When Nb₂Br₅Cl₃ (space group Cm) is calculated with PBE+D3(BJ), the E_form is -1.22 eV per atom. Experiment gives Mo2S3Se (alloy, P63/mmc) an optical gap of 1.79 eV (1 layer, photoluminescence). We ran GGA-PBEsol on In substituting for Mo (next to 4 S and 2 Se) in Mo₂S₃Se (space group P-1) (1-in-8 replacement) (remark: doubtful: the moment doesn't fit the electron count, so bands are partly filled on this k-mesh) and found that its calculated widest band gap in the vicinity of the Fermi level is 0.344 eV and its calculated energy separation between the highest filled and lowest empty states is 0.000 eV.